DFT results

Task: estimate the DFT-PBEsol result for ordered Cd0.25Hg0.75S [P3m1, trigonal].
Answer: V/N 25 A^3/atom

Q: What does EAM (force field) give for Co6TaW [P-6m2, hexagonal] (uniaxially strained by -3% along [0001])?
A: The V/N is 12 A^3/atom.

Q: What does DFT (LDA) give for hexagonal diamond (C)?
A: The V/N is 6 A^3/atom.
Experimentally, C (P63/mmc) has a volume of 5.66 Å³/atom (diffraction).

Q: What does DFT-PBEsol give for ordered Ge2.5Si0.5N4 [F-43m, cubic]?
A: The V/N is 10 A^3/atom.

Task: estimate the DFT-PBE result for LaOPZn [P4/nmm, tetragonal] ((100) plane strained biaxially by -0.5%).
Answer: V/N 18 A^3/atom

Q: What does DFT-PBEsol give for AsIn3P2 [Imm2, orthorhombic]?
A: The V/N is 26 A^3/atom.

Q: What does DFT-r2SCAN give for ordered PtSi0.25Ge0.75 [Pm, monoclinic] ((001) plane strained biaxially by +2%)?
A: The V/N is 16 A^3/atom.

Task: estimate the DFT-PBE result for ordered W0.375Mo0.625N [Cm, monoclinic].
Answer: V/N 10 A^3/atom

Q: What does DFT-PBEsol give for Co2Ni3Si10 [Immm, orthorhombic] (uniaxially strained by -3% along [100])?
A: The V/N is 13 A^3/atom.

Q: What does DFT-PBE give for C2Hf5N3 [C2/m, monoclinic] ((001) plane strained biaxially by -1.5%)?
A: The V/N is 12 A^3/atom.

Task: estimate the PET-OMat-S+D3(BJ) (machine-learned potential) result for Ag2As2Ce [P-3m1, trigonal] ((10-10) plane strained biaxially by -1.5%).
Answer: V/N 21 A^3/atom

Task: estimate the MACE-MPA-0 (machine-learned potential) result for YGaAlN3 [Cm] (-1.5% uniaxial strain along [100]).
Answer: V/N 13 A^3/atom

Q: What does DFT (LDA) give for InBNAs [R3m]?
A: The V/N is 14 A^3/atom.

Q: What does DFT-PBEsol give for AuCuIn4Sn4 [C2, monoclinic]?
A: The V/N is 24 A^3/atom.

Task: estimate the DFT-PBE result for LuCuSn [P63mc].
Answer: V/N 21 A^3/atom

Q: What does PET-OMat-S (machine-learned potential) give for Ga6N8SiZn [Pm, monoclinic]?
A: The V/N is 11 A^3/atom.

Q: What does MACE-MPA-0 (machine-learned potential) give for CNTa2 [Imm2, orthorhombic] (Imm2 ordering, 62% unlike pairs)?
A: The V/N is 11 A^3/atom.

Task: estimate the GFN1-xTB (tight binding) result for NbS2Se2W [P3m1, trigonal].
Answer: V/N 18 A^3/atom

Q: What does DFT-PBE give for Mg5Au [R32]?
A: The V/N is 20 A^3/atom.

Task: estimate the rev-vdW-DF2 result for GeSi2Ti2Zr [Cmmm, orthorhombic] (uniaxially strained by -0.75% along [100]).
Answer: V/N 16 A^3/atom

Q: What does PET-MAD-S 1.6 (machine-learned potential) give for RhSn [P6_3/mmc, hexagonal]?
A: The V/N is 19 A^3/atom.
In experiments on RhSn (P213), the volume is 16.90 Å³/atom (diffraction).

Q: What does vdW-DF2 give for NiO2 [R-3m, rhombohedral] (C2/m symmetry prior to optimization)?
A: The V/N is 11 A^3/atom.

Task: estimate the DFT (LDA) result for Ge2S5SbSc [P3m1, trigonal].
Answer: V/N 20 A^3/atom

Task: estimate the MACE-MPA-0 (machine-learned potential) result for ordered CdSe0.375Te0.625 [Pm, monoclinic] (Pm ordering, 50% unlike pairs).
Answer: V/N 34 A^3/atom